Q: What does PBE give for the (110) rock salt tin selenide surface (Fm-3m) (14.7 Å thick)?
A: The E_vac − EF is 4.07 eV.
Experimentally, SnSe (Pnma) has a work function of 3.9 eV.

Q: What does LDA give for the (110) surface of TiNbGa2 (Pmmm) (11.4 Å film)?
A: The E_vac − EF is 4.78 eV.

Task: estimate the r2SCAN result for the (110) surface of B2 NiAl (Pm-3m) (16.2 Å film).
Answer: E_vac − EF 4.85 eV
Experimentally, it has a work function of 4.81 eV (CsCl structure (B2), (110) face, photoemission low-energy cutoff).

Q: What does PBE+D3(BJ) give for a sheet of SbNbTe4 (Pmn2_1) (1 monolayer) (remark: doubtful)?
A: The E_vac − EF is 4.32 eV.

Task: estimate the r2SCAN result for the (11-20) TaSi3C4 surface (P3m1) (4.7 Å thick).
Answer: E_vac − EF 4.67 eV

Q: What does BLYP give for the (110) NiCoMn2 surface (P4/mmm) (6.1 Å thick)?
A: The E_vac − EF is 4.11 eV.

Q: What does LDA give for the (11-20) zirconium carbosulfide MAX phase surface (P6_3/mmc) (8.5 Å thick)?
A: The E_vac − EF is 3.57 eV.

Q: What does r2SCAN give for a sheet of zirconium monobromide (R-3m) (number of layers: 2) (remark: doubtful)?
A: The E_vac − EF is 3.41 eV.

Task: estimate the PBEsol result for the (010) surface of marcasite-type FeP2 (Pnnm) (16.8 Å film) (remark: doubtful).
Answer: E_vac − EF 5.23 eV

Task: estimate the LDA result for arsenic on the selenium site (site 3 of 3) in a sheet of Sn3SSe3Te2 (11.1% As-doped) (remark: doubtful: the k-mesh, or the interpolation on it, may be too coarse).
Answer: E_vac − EF 5.54 eV

Q: What does PBEsol give for the (100) indium bismuthide surface (P4/nmm) (12.2 Å thick)?
A: The E_vac − EF is 4.11 eV.

Task: estimate the r²SCAN+rVV10 result for the (111) NiAl3 surface (Pm-3m) (11.1 Å thick).
Answer: E_vac − EF 4.17 eV

Q: What does PBEsol give for the (001) FeB-type hafnium monosilicide surface (15.6 Å thick)?
A: The E_vac − EF is 4.10 eV.

Task: estimate the r2SCAN result for the (001) FeB-type titanium monosilicide surface (12.5 Å thick).
Answer: E_vac − EF 4.11 eV

Task: estimate the LDA result for vanadium on the titanium site in a sheet of titanium disulfide (site fraction 1/12).
Answer: E_vac − EF 5.92 eV

Q: What does PBEsol give for the (110) SnCuMg surface (F-43m) (6.5 Å thick)?
A: The E_vac − EF is 4.21 eV.

Task: estimate the r2SCAN result for the (100) Cu2LaSi2 surface (I4/mmm) (8.3 Å thick).
Answer: E_vac − EF 3.86 eV

Task: estimate the LDA result for a (100) film of MoWTa (about 8 Å thick, orientation given in the ordered crystal's axes, with titanium in place of the outermost molybdenum).
Answer: E_vac − EF 3.33 eV

Q: What does PBE give for the (001) surface of MnTe2 (Pa-3) (9.6 Å film)?
A: The E_vac − EF is 4.66 eV.

Task: estimate the PBE result for the (11-20) CoMn surface (P-6m2) (6.1 Å thick) (remark: doubtful).
Answer: E_vac − EF 4.41 eV

Task: estimate the LDA result for the (001) Ni4ZrAs2 surface (P4_2/mnm) (7.4 Å thick).
Answer: E_vac − EF 4.71 eV

Q: What does PBE give for the (11-20) NiAs-type zirconium monotelluride surface (5.6 Å thick)?
A: The E_vac − EF is 3.69 eV.

Task: estimate the PBEsol result for the (10-10) manganese bismuth surface (P6_3/mmc) (14.6 Å thick).
Answer: E_vac − EF 4.36 eV

Q: What does PBE give for the (100) surface of Sn6Ge3PbSi2 (C2) (6.6 Å film)?
A: The E_vac − EF is 4.59 eV.

Q: What does PBE give for a (100) film of palladium monosilicide (thickness ≈ 11 Å, Ge substituted for the outermost Si)?
A: The E_vac − EF is 4.66 eV.

Q: What does r2SCAN give for a sheet of Hf2ZrSnSe8?
A: The E_vac − EF is 5.98 eV.

Task: estimate the PBEsol result for the (001) PtCo surface (P2/m) (6.5 Å thick).
Answer: E_vac − EF 5.44 eV

Task: estimate the PBEsol result for the (100) manganese arsenide surface (Pnma) (10.8 Å thick).
Answer: E_vac − EF 4.85 eV

Q: What does rev-vdW-DF2 give for the (001) surface of PdSb2 (Pa-3) (12.9 Å film)?
A: The E_vac − EF is 4.65 eV.

Q: What does r2SCAN give for the (10-10) MoVN2 surface (P-3m1) (9.6 Å thick)?
A: The E_vac − EF is 4.29 eV.

Task: estimate the LAK result for the (110) yttrium platinum antimonide surface (F-43m) (6.9 Å thick) (remark: doubtful).
Answer: E_vac − EF 3.68 eV

Task: estimate the LDA result for a sheet of 1T-TiTe2 (P-3m1) (2 layers).
Answer: E_vac − EF 5.09 eV
Experiment gives TiTe2 (1T-CdI2 type, P-3m1) a work function of 5.5 eV ((001) face, very-low-energy electron diffraction).